La2S3 in #122; r²SCAN; volume 25.3 Å³/atom; vs experiment: La2S3 (Pnma): volume 25.78 Å³/atom (diffraction)
PdZrTe in #129; PBEsol; magnetic moment 0.00 Bohr magnetons per atom
Sc5Si3(0001) in #193; r²SCAN (remark: on (0001), next to Sc); adsorption energy ΔE_ads of CH4 dissociated into neighboring fragments, calculated with r2SCAN -1.38 eV
Li8NbO6 in #2; r²SCAN; computed electronic band gap 0.70 eV
ZrN(10-11) in #194; LDA; surface energy per unit area 2.60 J m-2
L12 Pt3Sn; r²SCAN; density 17.92 g/cc; cohesion energy 5.47 eV per atom; density of states at the Fermi level 0.303 per eV per atom
Cs24Sn7Sb2Te23 in P1; HSEsol; formation enthalpy -0.94 eV per atom
Ba4SnO6 in R-3c; r²SCAN; formation enthalpy -2.63 eV per atom
VSiO3 in #148; r2SCAN+U; density 4.61 g/cc; formation energy ΔEcp relative to the most competing phases 110 meV atom⁻¹
LiMg4RhF12 in #18; r²SCAN; formation enthalpy -3.31 eV per atom
Sr4ON in P2/m, (001) surface; r²SCAN; surface energy per unit area 0.55 J m-2
TlYTeSe in P21/m; HSE06; computed electronic band gap 1.74 eV